DFT-PBEsol run on BaLuF5 [P4/mmm] finished: Debye temperature from elastic wave velocities = 370.7 K
MS0 run on cadmium telluride (CdTe) [P6₃/mmc, hexagonal] finished: cell volume per atom = 28 Å³/atom; vs expt.: CdTe (F-43m): volume = 34.01 Å³/atom (diffraction)